Calculated properties

Crystal & Symmetry & measured & Method & Remark & Result \\
\hline
GeSi$_{3}$ & #115 & Si0.75Ge0.25 (diamond-type random alloy, Fd-3m): highest zone-centre phonon 502 cm⁻¹ (film, 300 K, Raman scattering) & PBEsol & without LO-TO splitting & maximum zone-center phonon frequency (no LO-TO splitting) 487 1/cm \\
MgAg$_{2}$SiS$_{4}$ & #121 & - & PBEsol & - & lowest optical-branch frequency at the BZ center (negative for an imaginary mode) 50.16 1/cm; average ε$_{∞}$ 6.101; isotropically averaged refractive index n(λ → ∞) 2.470; optical birefringence (extraordinary minus ordinary) 0.139 \\
TiRuRhIn & #216 & - & LDA & - & formation energy from the elements -0.6 eV per atom \\
LaInF$_{6}$ & #225 & - & r2SCAN & - & unit cell dimension a 8.814 Å; ρ 3.568 g cm⁻³; mean NN distance 2.108 Å; shortest bond length from F to its first coordination sphere 2.076 Å; largest F–ligand distance in the first coordination shell 2.331 Å \\
CoPtSe$_{4}$ & #10 & - & rVV10 & - & density of electronic states g(E) within roughly 0.2 eV on either side of the Fermi level 0.381 states/eV per atom; Hill shear modulus 30.44 GPa; polycrystalline Young's modulus (Hill) 78.56 GPa; ν$_{H}$ 0.290 \\
Ca$_{2}$AuAl$_{7}$ & #115 & - & PBEsol & doubtful & density of electronic states g(E) within roughly 0.2 eV on either side of the Fermi level 0.193 states/eV per atom \\
BaSrCuZn & #160 & - & HSE12+SOC & - & theoretical energy gap 0.0 eV \\
cubic CsCdCl$_{3}$ & - & CsCdCl3 (P63/mmc): optical gap 4.75 eV (optical absorption) & PBEsol & - & theoretical lowest direct band-gap energy E$_{dir}$ 2.245 eV \\